Calculations on trigonal ordered CdS0.25Se0.5Te0.25 in No. 156 with HSE yield a computed minimum direct band gap of 0.661 eV.
With GGA-PBE, we obtain for GaAlPSb in R3m (+3% biaxial strain in the (10-10) plane, other dimensions held) an elastic strain energy of 19.79 meV per atom and an avg. in-plane stress (+ = tension) of 3.818 GPa.
With PBE+D3, we obtain for rhombohedral ordered Sn0.2Si0.8C in No. 160 (+1% biaxial strain parallel to (0001), zero out-of-plane strain) an effective mass of electrons of 0.37 m0.
Calculations on orthorhombic Mo1 Si6 W2 in No. 21 (+1.5% (100) biaxial strain) with PET-OMAD-S (machine-learned potential) yield a lowest zone-centre optic mode frequency (negative when imaginary) of 137.3 1/cm.
Calculations on orthorhombic ordered Ta5Ge1.5Si1.5 in No. 42 (uniaxial [100] strain of +1%) with GGA-PBE yield a N(E) within ~0.4 eV of E_F of 0.384 states/eV per atom, an elastic strain energy of 1.337 meV per atom and a tension-positive uniaxial stress of 2.777 GPa.
With r²SCAN, we obtain for CuZnSTe in R3m a density of 5.426 g/cm^3, a mean nearest-neighbour (NN) spacing of 2.341 Å, an a of 3.857 Å, a c-axis lattice parameter of 20.56 Å and a mean Cu-site bond distance (CN = 4) of 2.458 Å.
Calculations on tetragonal Co3 Fe2 Pd3 in No. 115 with GGA-PBE yield a volume per atom of 13.0 Å^3/atom.
Calculations on tetragonal Cd1 O2 Sn1 in No. 129 with MACE-MPA-0 (machine-learned potential) (remark: doubtful: it includes the strain energy of another functional's geometry) yield a formation energy from the elements of -1.13 eV per atom.
Calculations on anatase TiO2 in I41/amd with GGA-PBE yield an a of 3.803 Å, a c-axis lattice parameter of 9.712 Å, a density of 3.777 g/cm^3, a mean nearest-neighbour (NN) spacing of 1.948 Å, a shortest center-to-vertex distance in the Ti coordination polyhedron of 1.948 Å and a maximum first-shell Ti–neighbour separation r_max of 2.005 Å. As measured, TiO2 (I41/amd) has a = 3.79, c = 9.51 Å (anatase) and a density of 3.8 g/cm³ (anatase).
Calculations on monoclinic Nb6C5 with WC yield a N(E) within ~0.4 eV of E_F of 0.353 states/eV per atom.
With r²SCAN, we obtain for HfSiSe in P4/nmm (+2% biaxial strain in the (001) plane, other dimensions held) a computed E_gap of 0.00 eV.
With LDA, we obtain for cubic Al7 Pt3 in No. 229 (-3% (110) biaxial strain) (remark: doubtful) an elastic strain energy of 20.06 meV per atom.
Calculations on fluorite-type lanthanum dihydride (initialized in the I4/mmm phase) with PW91 yield a volume per atom of 15.1 Å^3/atom. In the lab, it shows a volume of 15.00 Å³/atom (diffraction).
With PBE+U, we obtain for LaBi3Fe4O12 in Pm a computed band gap on the k-point mesh, which may exceed the true gap (0 if below 0.1 eV) of 2.33 eV.
Calculations on SnSi2O6 in C2 (-1.5% uniaxial strain along [100]) with MACE-MPA-0 (machine-learned potential) yield an elastic strain energy of 0.511 meV per atom and a tension-positive uniaxial stress of -0.728 GPa.
Calculations on orthorhombic Hg1 P2 Sr2 in No. 72 with PET-OMat-S (machine-learned potential) yield a formation energy from the elements of -0.74 eV per atom.
Calculations on orthorhombic Nb1 W4 in No. 69 (uniaxial [010] strain of -2%) with GGA-PBEsol yield a volume per atom of 15.9 Å^3/atom.
With GGA-PBE, we obtain for cubic Co2 Mo1 in No. 227 a magnetic moment per atom of 0.66 Bohr magnetons per atom.
Calculations on tetragonal Fe1 La2 Mo1 Si2 in No. 115 with GGA-PBEsol yield a magnetic moment per atom of 0.33 Bohr magnetons per atom.
Calculations on orthorhombic B7 Ga1 N4 P4 in No. 25 with rev-vdW-DF2 yield an a of 5.906 Å, a lattice parameter b of 6.705 Å, a c-axis lattice parameter of 5.136 Å, a density of 2.656 g/cm^3 and a mean nearest-neighbour (NN) spacing of 1.601 Å.
Calculations on orthorhombic ordered Zr0.5Ti0.5O2 in No. 30 with GGA-PBE yield a formation energy from the elements of -3.20 eV per atom. As measured, Zr0.5Ti0.5O2 (alloy, Pbcn) has a formation enthalpy of -3.497 eV/atom (298 K, oxide-melt solution calorimetry).
Calculations on orthorhombic Mo2 W1 in No. 69 (+1.5% (001) biaxial strain) with RPBE yield a N(E) within ~0.2 eV of E_F of 0.556 states/eV per atom and an average electron speed at the Fermi level of 7.333 10⁵ m/s.
With HSE, we obtain for a sheet of HfSeTe (remark: doubtful) a VBM depth below vacuum of 5.80 eV.
Calculations on rhombohedral In1 N5 Sc2 Y2 in No. 160 with PET-OMat-S+D3(BJ) (machine-learned potential) yield a G_H of 115.0 GPa, a Hill Young's modulus E_H of 284.1 GPa, an elastic tensor component C11 of 347.1 GPa, an elastic tensor component C12 of 105.9 GPa, an elastic tensor component C13 of 90.67 GPa and an elastic tensor component C33 of 344.4 GPa.